{"formula": "Sr2MgAlIn2", "sg": "Cm", "case": "+0.75% uniaxial strain parallel to [010]", "xc": "PET-OMAD-S (machine-learned potential)", "remark": "without LO-TO splitting", "highest phonon wavenumber at q = 0 (without LO–TO splitting) [cm^-1]": 234}
{"formula": "CaMoAsO6", "sg": "P312", "xc": "PET-OMat-S (machine-learned potential)", "elastic stiffness c44 [GPa]": 37.95, "Poisson's ratio (Voigt–Reuss–Hill average)": 0.356, "longitudinal sound speed in the polycrystalline material [km/s]": 5.769, "vt (polycrystal) [km/s]": 2.726, "θD from the mean sound velocity [K]": 389.9}
{"formula": "TaNbGe3As", "sg": "Cm", "xc": "DFT-PBEsol", "density of states within about 0.2 eV of the Fermi energy [states/eV per atom]": 0.528}
{"formula": "InGaAl2N4", "sg": "R-3m", "xc": "DFT-r2SCAN", "unit-cell parameter a [Å]": 2.999, "c-axis length [Å]": 29.66, "density [g/cm^3]": 6.352, "mean nearest-neighbour distance [Å]": 2.094, "shortest bond length from Al to its first coordination sphere [Å]": 2.054, "distance from Al to its farthest first-shell neighbor [Å]": 2.072}
{"formula": "CdZn4Se4Te", "sg": "R3m", "case": "+0.8% biaxial strain in the (11-20) plane", "xc": "DFT-PBEsol", "volume [Å³ per atom]": 25}
{"formula": "K4ZnBiSb", "sg": "R3m", "xc": "DFT-r2SCAN", "maximum zone-centre vibrational frequency of the computational cell [cm^-1]": 271.4, "formation energy referenced to the R-3m phases of K4ZnSb2 and K4ZnBi2 [meV atom⁻¹]": 0.778}
{"formula": "Ti3NbMoAl3", "sg": "P4mm", "xc": "DFT-HSE06", "volume [Å³ per atom]": 16}
{"formula": "YRu2GeP", "sg": "I4mm", "xc": "DFT-PBEsol", "remark": "doubtful: it relaxed to a cell whose proportions differ from the given one's by over 8%", "volume [Å³ per atom]": 16}
{"formula": "BaCu3O4", "sg": "Cmmm", "case": "+1.5% uniaxial strain along [001]", "lab value": "unstrained BaCu3O4 (Cmmm): volume = 14.80 Å³/atom (diffraction)", "xc": "BEEF-vdW", "volume [Å³ per atom]": 16}
{"formula": "AlGaTe5", "sg": "I-4", "xc": "DD-RSH-CAM", "calculated E_gap [eV]": 1.8}
{"formula": "Hf2ZrTa3Fe6", "sg": "Cmmm", "xc": "PET-OMat-S (machine-learned potential)", "volume [Å³ per atom]": 15}
{"formula": "Zr2Ir3Ga2", "sg": "R-3m", "xc": "r²SCAN+rVV10+SOC", "density of states within about 0.2 eV of the Fermi energy [states/eV per atom]": 0.261}
{"formula": "Bi3AsS3Te3", "sg": "Pm", "xc": "PBEsol0", "calculated E_gap [eV]": 1.2}
{"formula": "TiAl4", "sg": "R-3m", "xc": "DFT-PBEsol", "ρλ along the c-axis [10⁻¹⁶ Ω m²]": 23.77}
{"formula": "AuAlSeS", "sg": "Pma2", "xc": "r²SCAN+rVV10+SOC", "volume [Å³ per atom]": 24}
{"formula": "Cs2CaMgAs2", "sg": "P-4m2", "xc": "DFT-r2SCAN", "average electron effective mass [m_0]": 0.23}